Simulation summary

LDA predicts that Ba4Ru3O10 in Cmce has an isotropic shear modulus of 48.0 GPa, an orientation-averaged Young's modulus of 128 GPa, an isotropic Poisson's ratio of 0.330, a C11 of 200 GPa, a C12 of 86.4 GPa and a C13 of 91.3 GPa.
When TiSe2 (P-3m1) is measured, the C11 is 120 GPa and the C12 is 42 GPa (trigonal, single crystal, inelastic neutron scattering). r²SCAN0 predicts that 1T-TiSe<sub>2</sub> has an isotropic shear modulus of 20.4 GPa, an orientation-averaged Young's modulus of 48.9 GPa, an isotropic Poisson's ratio of 0.198, a C11 of 129 GPa, a C12 of 25.9 GPa and a C13 of 4.4 GPa.
RPBE gives NH4Cl in P-43m an isotropic shear modulus of 5.85 GPa, an orientation-averaged Young's modulus of 15.6 GPa, an isotropic Poisson's ratio of 0.335, a C11 of 35.9 GPa, a C12 of 5.7 GPa and a C13 of 5.7 GPa.
AM05 predicts that post-perovskite CaPtO<sub>3</sub> has an isotropic shear modulus of 74.1 GPa, an orientation-averaged Young's modulus of 192 GPa, an isotropic Poisson's ratio of 0.298, a C11 of 356 GPa, a C12 of 92.6 GPa and a C13 of 62.7 GPa.
Measurements on LaRu4Sb12 (Im-3) find a C11 of 167.6 GPa (single crystal, 77 K, ultrasound). rev-vdW-DF2 predicts that filled skutterudite LaRu<sub>4</sub>Sb<sub>12</sub> has an isotropic shear modulus of 50.6 GPa, an orientation-averaged Young's modulus of 130 GPa, an isotropic Poisson's ratio of 0.279, a C11 of 196 GPa, a C12 of 48.9 GPa and a C13 of 48.9 GPa.
RPBE gives rock-salt CaTe in Fm-3m an isotropic shear modulus of 21.7 GPa, an orientation-averaged Young's modulus of 53.6 GPa, an isotropic Poisson's ratio of 0.234, a C11 of 71.9 GPa, a C12 of 14.4 GPa and a C13 of 14.4 GPa.
rVV10 gives Cs<sub>2</sub>W<sub>3</sub>O<sub>9</sub>(TeO<sub>3</sub>) in P6<sub>3</sub>, #173 an isotropic shear modulus of 31.6 GPa, an orientation-averaged Young's modulus of 80.6 GPa, an isotropic Poisson's ratio of 0.277, a C11 of 155 GPa, a C12 of 60.5 GPa and a C13 of 32.8 GPa.
In experiments on Eu3Fe5O12 (Ia-3d), the shear modulus is 74.5 GPa (garnet, 298 K, Hill average of single-crystal stiffnesses), the Young's modulus is 192.6 GPa (garnet, 298 K, Hill average of single-crystal stiffnesses), the Poisson's ratio is 0.293 (garnet, 298 K, Hill average of single-crystal stiffnesses), the C11 is 251 GPa (ultrasonic velocities) and the C12 is 107 GPa (ultrasonic velocities). r²SCAN+D3 predicts that Eu<sub>3</sub>Fe<sub>5</sub>O<sub>12</sub> garnet has an isotropic shear modulus of 72.1 GPa, an orientation-averaged Young's modulus of 187 GPa, an isotropic Poisson's ratio of 0.299, a C11 of 259 GPa, a C12 of 104 GPa and a C13 of 104 GPa.
r²SCAN gives AuIn<sub>2</sub> in Fm-3m, #225 an isotropic shear modulus of 21.9 GPa, an orientation-averaged Young's modulus of 59.2 GPa, an isotropic Poisson's ratio of 0.354, a C11 of 91.8 GPa, a C12 of 55.6 GPa and a C13 of 55.6 GPa.
rev-vdW-DF2 predicts that NaBH4 in P42/nmc has an isotropic shear modulus of 11.6 GPa, an orientation-averaged Young's modulus of 29.4 GPa and an isotropic Poisson's ratio of 0.270.
When Sn (Fd-3m) is measured, the C11 is 69 GPa (cubic, single crystal) and the C12 is 33 GPa (inelastic neutron scattering data). When Sn (I41/amd) is measured, the Poisson's ratio is 0.36. When Sn (tetragonal, I41/amd) is measured, the shear modulus is 18 GPa (298 K). When Sn (β, I41/amd) is measured, the Young's modulus is 49.9 GPa (293 K). BLYP gives diamond cubic Sn an isotropic shear modulus of 18.3 GPa, an orientation-averaged Young's modulus of 45.1 GPa, an isotropic Poisson's ratio of 0.234, a C11 of 45.8 GPa, a C12 of 19.6 GPa and a C13 of 19.6 GPa.
HSE06 gives chalcopyrite ZnSnP2 in I-42d an isotropic shear modulus of 42.8 GPa, an orientation-averaged Young's modulus of 107 GPa, an isotropic Poisson's ratio of 0.253, a C11 of 110 GPa, a C12 of 52.8 GPa and a C13 of 53.5 GPa.
Experiment gives DyVO4 (I41/amd) a C11 of 242 GPa and a C12 of 50 GPa (tetragonal I4_1/amd, 298 K, Brillouin scattering). r²SCAN+rVV10 predicts that DyVO<sub>4</sub> in I4<sub>1</sub>/amd, #141 has an isotropic shear modulus of 54.9 GPa, an orientation-averaged Young's modulus of 147 GPa, an isotropic Poisson's ratio of 0.338, a C11 of 277 GPa, a C12 of 54.0 GPa and a C13 of 93.1 GPa.
HSEsol predicts that YCu<sub>2</sub> in Imma, #74 has an isotropic shear modulus of 17.2 GPa, an orientation-averaged Young's modulus of 48.3 GPa, an isotropic Poisson's ratio of 0.407, a C11 of 135 GPa, a C12 of 55.7 GPa and a C13 of 83.5 GPa.
As measured, PbS (Fm-3m) has a shear modulus of 31.9 GPa (galena, single crystal, 298 K), a Young's modulus of 70.2 GPa (300 K, from measured sound speeds, ultrasonic pulse-echo), a Poisson's ratio of 0.28 (300 K, ultrasonic pulse-echo), a C11 of 124 GPa (300 K) and a C12 of 29.8 GPa (galena, single crystal, 298 K). HSEsol predicts that galena (PbS) in Fm-3m has an isotropic shear modulus of 35.3 GPa, an orientation-averaged Young's modulus of 89.3 GPa, an isotropic Poisson's ratio of 0.266, a C11 of 155 GPa, a C12 of 17.7 GPa and a C13 of 17.7 GPa.
In the lab, Sc2O3 (Ia-3) shows a shear modulus of 90.5 GPa (on a polycrystal), a Young's modulus of 200 GPa (cubic) and a Poisson's ratio of 0.288 (polycrystal, 99.8% dense, ultrasonic pulse-echo). r²SCAN+D3 gives cubic Sc<sub>2</sub>O<sub>3</sub> an isotropic shear modulus of 87.5 GPa, an orientation-averaged Young's modulus of 227 GPa, an isotropic Poisson's ratio of 0.296, a C11 of 291 GPa, a C12 of 133 GPa and a C13 of 133 GPa.